Calculated properties

When MgCdSTe (R3m) is calculated with DFT-LDA, the formation energy per atom is -0.83 eV/atom.
We ran r2SCAN meta-GGA on cubic SnAg7 (Fm-3m, #225) (under biaxial strain of +1.5% in the (111) plane, other dimensions fixed) and found that its lowest zone-centre optic mode frequency (negative when imaginary) is 57.01 1/cm.
When monoclinic ZnAg3La (Cm, #8) is calculated with DFT (PBEsol), the ⟨d⟩ from the Zn site to its 5 NNs is 2.704 Å.
We ran r2SCAN meta-GGA on orthorhombic ZnBa2Si (Amm2, #38) and found that its ρ_calc is 4.514 g/cm³, its mean NN distance is 3.006 Å, its cell parameter a is 4.432 Å, its unit-cell edge length b is 4.853 Å, its c is 12.59 Å and its ⟨d⟩ from the Zn site to its 2 NNs is 2.576 Å.
When orthorhombic Cl3F (Cmc2_1, #36) (under an applied pressure of 6 GPa) is calculated with DFT-LDA, the average volume per atom is 16.6 Å^3/atom.
When Mg3ZnO4 (P-6m2) (at 3 GPa) is calculated with LAK, the calculated band gap is 3.27 eV.
Measurements on BaPt (P63/mmc) find a volume of 30.01 Å³/atom (293 K, diffraction). When BaPt (R-3m) is calculated with PET-OMat-S (machine-learned potential), the average volume per atom is 38.9 Å^3/atom.
We ran HSE06 hybrid DFT on tetragonal Al2CuCo3 (P4mm, #99) (-1.5% (001) biaxial strain) and found that its calculated band gap is 0.00 eV.
When rhombohedral Mn5Cd2Te7 (R3m, #160) (lattice fixed to that of Cd2Zn5Te7) is calculated with r2SCAN meta-GGA, the largest local spin magnetic moment μ_spin is 4.577 μB.
We ran PBEsol+DMFT on tetragonal AgMnSc2C (P4/mmm, #123) (+1% [001] uniaxial strain) and found that its calculated band gap is 0.00 eV.
We ran TPSS on tetragonal ordered Ga0.2Al0.8N (I4/m, #87) (remark: doubtful) and found that its direction-averaged hole mass mh (harmonic mean) is 0.579 m0.
When rhombohedral InYS2 (R-3m, #166) is calculated with DFT-LDA, the lowest zone-centre optic mode frequency (negative when imaginary) is 53.73 1/cm.
As measured, Ti0.5Zr0.5Se2 (P2/m) has a volume of 23.13 Å³/atom (diffraction). We ran HSE06+D3(BJ) on trigonal ordered Ti0.5Zr0.5Se2 (P-3m1, #164) and found that its average volume per atom is 22.0 Å^3/atom.
When tetragonal Zr2C (P4_2/mnm, #136) is calculated with SCAN, the average volume per atom is 17.1 Å^3/atom.
We ran MACE-MPA-0 (machine-learned potential) on rhombohedral Sc2AsS (R-3m, #166) and found that its C44 is 77.22 GPa, its ν (Hill average) is 0.208, its aggregate compressional wave velocity VP is 6.245 km/s, its polycrystalline shear wave velocity is 3.792 km/s and its Debye temperature from elastic wave velocities is 466.1 K.
We ran r²SCAN+rVV10 on Sc4InN5 (I4/m) (remark: doubtful: it includes the strain energy of another functional's geometry) and found that its formation energy per atom is -1.82 eV/atom.
When orthorhombic ordered AlAs0.5Sb0.5 (Pmn2_1, #31) (under an applied pressure of 4.5 GPa) is calculated with r2SCAN meta-GGA (remark: without LO-TO splitting), the maximum zone-center phonon frequency (no LO-TO splitting) is 386 1/cm.
We ran OFR2 on cubic InCo2Hf (Fm-3m, #225) and found that its average volume per atom is 14.6 Å^3/atom.
We ran r²SCAN+D4 on tetragonal ZnBa (P4/mmm, #123) (lattice fixed to that of BaMg) and found that its calculated band gap is 0.00 eV.
When cubic AuCaSrSb (F-43m, #216) is calculated with DFT-LDA, the lowest zone-centre optic mode frequency (negative when imaginary) is 47.67 1/cm.
We ran r2SCAN meta-GGA on orthorhombic ZrPSe (Immm, #71) and found that its density of states within about 0.2 eV of the Fermi energy is 0.173 states/eV per atom.
When InGa5P5Sb (P3m1) is calculated with PET-OMat-S (machine-learned potential), the formation energy per atom is -0.29 eV/atom.
When tetragonal AgRbSe (P4/nmm, #129) is calculated with DFT (PBEsol), the C33 is 37.68 GPa, the C44 is 10.28 GPa, the ν (Hill average) is 0.294, the aggregate compressional wave velocity VP is 2.803 km/s, the polycrystalline shear wave velocity is 1.514 km/s and the Debye temperature from elastic wave velocities is 167.7 K.
We ran DFT (PBEsol) on Pb3CdSe2Te2 (R3m) and found that its average volume per atom is 37.6 Å^3/atom.
When trigonal HgSe (P3_221, #154) is calculated with SevenNet-l3i5 (machine-learned potential), the lowest zone-centre optic mode frequency (negative when imaginary) is 18.79 1/cm.
When cubic ZrCa6O8 (Fm-3m, #225) is calculated with PET-OMat-S (machine-learned potential) (remark: without LO-TO splitting), the maximum zone-center phonon frequency (no LO-TO splitting) is 578 1/cm.
We ran DFT (PBEsol) on orthorhombic Sc4CSe3 (Cmmm, #65) and found that its density of states within about 0.2 eV of the Fermi energy is 0.365 states/eV per atom, its isotropic shear modulus μ (Hill approximation) is 67.67 GPa, its polycrystalline Young's modulus (Hill) is 166.2 GPa, its ν (Hill average) is 0.228, its aggregate compressional wave velocity VP is 6.206 km/s and its polycrystalline shear wave velocity is 3.683 km/s.
We ran r2SCAN meta-GGA on La2Ba2S3OCl2 (Pm) (remark: doubtful) and found that its direction-averaged hole mass mh (harmonic mean) is 5.305 m0.
We ran DFT (PBEsol) on tetragonal PtCaSiGe2 (I4mm, #107) and found that its lowest zone-centre optic mode frequency (negative when imaginary) is 102.8 1/cm, its phonon-induced electrical resistivity parallel to the basal plane at 300 K is 19.17 uOhm cm, its ρc (phonon-limited, 300 K) is 24.84 uOhm cm, its EPC constant λ is 0.476 and its electron MFP at 300 K is 8.274 nm.
We ran r2SCAN meta-GGA on L12 Pd3Cr (-1% [001] uniaxial strain) and found that its ρ_calc is 10.46 g/cm³, its mean NN distance is 2.745 Å, its minimum first-shell distance around Pd is 2.745 Å, its distance from Pd to its farthest first-shell neighbor is 2.765 Å and its avg. transverse strain εT is 0.414 %.
When tetragonal MnLa2O4 (I4/mmm, #139) is calculated with AM05+U, the largest local spin magnetic moment μ_spin is 4.397 μB.
When B2 TiAl (Pm-3m) is calculated with TPSS, the density of states within about 0.2 eV of the Fermi energy is 1.080 states/eV per atom and the avg. Fermi velocity vF is 2.830 10⁵ m/s.